| Compound | Space group | System | Method | Remark | Result | experiment |
|---|---|---|---|---|---|---|
| MnWSi2 | Amm2 | - | r2SCAN+rVV10 | - | density of states within about 0.4 eV of the Fermi energy 0.592 states/eV per atom | - |
| tetragonal Fe2Pd | I4/mmm, tetragonal | - | MACE-MPA-0 (machine-learned potential) | - | E_f 0.0 eV atom⁻¹ | - |
| CuAgIn5Sn | P4mm | 2 + 2 superlattice | DFT (PBEsol) | - | E_f 0.0 eV atom⁻¹ | - |
| FeCoB2 | Pmn21 | - | DFT (PBEsol) | - | density of states within about 0.4 eV of the Fermi energy 0.683 states/eV per atom; spin polarization near the Fermi level -49.04 %; maximum site-projected spin moment 1.231 μ_B | - |
| TaNbN2 | Imm2 | 3 + 3 superlattice | DFT (PBE) | - | hole conductivity effective mass (directional harmonic mean) 0.197 m0 | - |
| cubic ReScSr2O6 | Fm-3m, cubic | - | WC | doubtful | net magnetization 0.1 Bohr magnetons per atom | - |
| SnSeTe | - | free-standing 2D crystal, bilayer, 0° twist, Te atop Sn | DFT-LDA | - | density of states within about 0.2 eV of the Fermi energy 0.420 states/eV per atom | - |
| hexagonal Ag4ThLa | P6/mmm, hexagonal | superlattice with 2/2 periodicity | DFT (PBEsol) | - | E_f -0.2 eV atom⁻¹ | - |
| tetragonal Zn2SeTe | P-4m2, tetragonal | - | PBE+D3(BJ) | - | average volume per atom 26 Å³ per atom | - |
| Cs2Na2TeS | P4mm | 1 + 1 superlattice | DFT (PBE) | - | me* 0.25 m0 | - |
| moly disulfide (MoS2) | - | free-standing 2D crystal, parallel-stacked bilayer with S in the hollow position | HSE06 hybrid DFT | - | theoretical bandgap 1.8 eV | - |
| hexagonal NbTaC2 | P-6m2, hexagonal | - | PW91 | - | density of states within about 0.4 eV of the Fermi energy 0.417 states/eV per atom | - |
| WSTe | - | free-standing 2D crystal, bilayer, 180° twist, S on top of W | HSE06 hybrid DFT | - | theoretical bandgap 0.4 eV | - |
| Mo | Im-3m | - | SCAN | - | average volume per atom 16 Å³ per atom | volume 15.59 Å³/atom (diffraction) |
| cubic ZnCCo3 | Pm-3m, cubic | - | DFT (PBE) | - | E_f 0.0 eV atom⁻¹ | - |
| trigonal MoTiSeS | P3m1, trigonal | - | PET-OMAD-S (machine-learned potential) | - | E_f -0.9 eV atom⁻¹ | - |